DFT results

According to LDA, InAlAsSb (Pm) has a bulk modulus of 57 GPa.
According to PBE+D3(BJ), a nanosheet of InS (C2/m) (1-layer) has a mean electron effective mass of 0.39 m_e.
According to PBE, Fe₄SeTe₃ (Fmm2) has a lattice constant a of 7.175 Å, a lattice constant b of 7.191 Å, a lattice constant c of 14.20 Å, a density of 6.209 g/cm³, a mean distance to the nearest neighbour of 2.470 Å and a mean distance from Se to its 4 nearest neighbours of 2.404 Å.
At the PBE level, Mo on the Bi site in BiF₅ (I4/m) (substituted fraction x = 1/4) shows a net spin moment of the cell of 0.926 μB and a largest spin moment on one atom of 0.304 μB.
At the LDA+U level, a nanosheet of SnCuO₂ (P4mm) (3 monolayers) (remark: doubtful) shows a work function of 5.4 eV.
According to PBEsol, the (0001) surface of Pt2Rh (P-3m1) (20.4 Å film) has a theoretical band gap of 0.0 eV.
At the SevenNet-l3i5 (machine-learned potential) level, FeAs2 (Pnnm) shows a volume of 15 Å³/atom. Measurements on it find a volume of 15.24 Å³/atom (diffraction).
At the PBEsol level, neutral antisite Al on the Pt sublattice in PtNi₃Al₄ (P4/mmm) (vs. pure elements, 32 atoms/cell) shows a formation energy of 1.7 eV.
At the rSCAN level, Zr₄Nb₂CN₅ (P3m1) (dopants on mutually distant sites) (remark: doubtful: it includes the strain energy of another functional's geometry) shows an interaction energy of the pair (negative for attraction) of -0.602 eV.
At the PBEsol level, the (0001) face of hcp Cd (P6₃/mmc) (thickness t = 7.9 Å) (remark: doubtful: the k-mesh, or the interpolation on it, may be too coarse) shows a work function of 4.1 eV. In experiments on Cd (P63/mmc), the work function is 4.08 eV.
At the PBEsol level, the (100) face of cubic GeTe (Fm3̄m) (thickness t = 12.0 Å) (remark: doubtful: the cells may differ in a second way, such as a distortion that only some of them made, so their differences needn't come from the stated change) shows an electron affinity of 3.8 eV. As measured, GeTe (R3m) has an electron affinity of 4.2 eV (2e+20 carriers per cm³, from Al-Al2O3-GeTe junction, tunnelling).
At the PBE+D3(BJ) level, neutral interstitial Cu in 1T-TiSe₂ (27-atom supercell at -3.6% equibiaxial strain parallel to (0001), Ti-rich growth conditions) shows a formation energy of 0.2 eV.
According to PET-MAD-S 1.6+D3(BJ) (machine-learned potential), Sn₂GeN₄ (P2₁/m) has a bulk modulus of 140 GPa.
According to PBE, CoPtB (Fmmm) has a net magnetic moment of 0.4 μB/atom.
According to PBEsol, In2Ga3P5 (R3m) has a bulk modulus of 75 GPa.
According to PBE, the (010) face of Ni₂GeSi (P2₁/m) (thickness t = 3.4 Å) has a surface energy of 1.4 J/m2.